{"formula": "TlScZr2O6", "sg": "Amm2", "xc": "PBEsol", "volume [A^3/atom]": 19.1}
{"formula": "HfSnO4", "sg": "P-4m2", "case": "at 20 GPa", "xc": "PET-OMAD-S (machine-learned potential)", "volume [A^3/atom]": 10.2}
{"formula": "Pt2ZnCoO4", "sg": "P2/m", "case": "-1% biaxial strain in the (100) plane", "xc": "PBEsol", "volume [A^3/atom]": 10.5}
{"formula": "hexagonal close-packed lanthanum metal", "case": "+1.2% uniaxial strain along [11-20]", "xc": "LDA", "volume [A^3/atom]": 35.5, "expt.": "unstrained La (Fm-3m): volume = 37.13 Å³/atom (diffraction)"}
{"formula": "GaAl3Sb2As2", "sg": "R3m", "xc": "PBE+D3", "volume [A^3/atom]": 26.5}
{"formula": "HfZr2GeO8", "sg": "Amm2", "xc": "MACE-MPA-0 (machine-learned potential)", "volume [A^3/atom]": 11.4}
{"formula": "AgCuTcCl6", "sg": "R3", "xc": "LDA", "volume [A^3/atom]": 19.9}
{"formula": "Ba2ZrTiO6", "sg": "P4/mmm", "case": "at 4 GPa", "xc": "LDA", "volume [A^3/atom]": 13.0}
{"formula": "Si4C3Ge", "sg": "Pmm2", "case": "at 4 GPa", "xc": "LDA", "volume [A^3/atom]": 12.7}
{"formula": "Ag5PS4Cl2", "sg": "Amm2", "xc": "PET-OMAD-S (machine-learned potential)", "volume [A^3/atom]": 20.5, "expt.": "volume = 21.53 Å³/atom (diffraction)"}
{"formula": "Ca3MnAg5", "sg": "R-3", "xc": "PBE", "volume [A^3/atom]": 23.0}
{"formula": "In4P2AsSb", "sg": "R3m", "xc": "LAK", "volume [A^3/atom]": 30.1}
{"formula": "GeScSbSe2Te2", "sg": "I-4m2", "case": "+2.4% uniaxial strain along [001]", "xc": "PBE", "volume [A^3/atom]": 29.1}
{"formula": "Ba2SnTiO6", "sg": "P4/mmm", "xc": "PBE", "volume [A^3/atom]": 13.9}
{"formula": "MgCd2S3", "sg": "P6_3mc", "case": "-2% biaxial strain in the (10-10) plane", "xc": "PBE", "volume [A^3/atom]": 24.6}
{"formula": "tellurium", "sg": "Pm-3m", "xc": "AM05", "volume [A^3/atom]": 31.4, "expt.": "Te (P3121): volume = 33.94 Å³/atom (diffraction)"}
{"formula": "SnSi5", "sg": "Imm2", "xc": "GFN1-xTB (tight binding)", "volume [A^3/atom]": 23.3}
{"formula": "SnSi2Ge3", "sg": "P3m1", "case": "+1% biaxial strain in the (0001) plane", "xc": "PBEsol", "volume [A^3/atom]": 23.9}
{"formula": "Heusler TiFe2Sn", "sg": "Fm-3m", "case": "-0.8% biaxial strain in the (001) plane", "xc": "PBEsol", "volume [A^3/atom]": 13.2, "expt.": "unstrained TiFe2Sn (Fm-3m): volume = 13.96 Å³/atom (diffraction)"}
{"formula": "CdZnS2", "sg": "P3m1", "case": "+1.2% biaxial strain in the (10-10) plane", "xc": "PBE", "volume [A^3/atom]": 23.3}
{"formula": "SrBiO2I", "sg": "Cmcm", "case": "+0.5% biaxial strain in the (010) plane", "xc": "PBE", "volume [A^3/atom]": 24.2, "expt.": "unstrained SrBiO2I (Cmcm): volume = 22.80 Å³/atom (diffraction)"}
{"formula": "strontium zinc tungstate", "sg": "P2_1/c", "case": "-0.75% biaxial strain in the (001) plane", "xc": "PBE", "volume [A^3/atom]": 12.8, "expt.": "unstrained Sr2ZnWO6 (P21/c): volume = 12.52 Å³/atom (diffraction)"}
{"formula": "W2MoO9", "sg": "P4/mmm", "case": "at 7.5 GPa", "xc": "PBE", "volume [A^3/atom]": 13.6}
{"formula": "PbZnSTe", "sg": "P4/mmm", "case": "at 1 GPa", "xc": "PET-MAD-S 1.6 (machine-learned potential)", "volume [A^3/atom]": 25.4}
{"formula": "titanium orthosilicate", "sg": "I4_1md", "case": "at 6 GPa", "xc": "r²SCAN", "volume [A^3/atom]": 8.9}
{"formula": "BaSrZr2O6", "sg": "P4/mmm", "case": "at 4.5 GPa", "xc": "optB88-vdW", "volume [A^3/atom]": 14.3}
{"formula": "Li2Pd3SeO8", "sg": "R-3m", "xc": "r2SCAN+rVV10", "volume [A^3/atom]": 11.3}
{"formula": "YHg", "sg": "Pm-3m", "xc": "PET-OMat-S (machine-learned potential)", "volume [A^3/atom]": 25.8, "expt.": "volume = 24.92 Å³/atom (diffraction)"}
{"formula": "aurous bromide", "sg": "Fm-3m", "xc": "PBE", "volume [A^3/atom]": 24.1, "expt.": "AuBr (I41/amd): volume = 27.85 Å³/atom (diffraction)"}
{"formula": "In2AsSb", "sg": "P3m1", "case": "+1% biaxial strain in the (0001) plane", "xc": "PBE", "volume [A^3/atom]": 33.5}
{"formula": "CoAg3", "sg": "R-3m", "xc": "PBE", "volume [A^3/atom]": 16.2}
{"formula": "Mo6NiSe8", "sg": "R-3", "xc": "MACE-MPA-0 (machine-learned potential)", "volume [A^3/atom]": 20.3}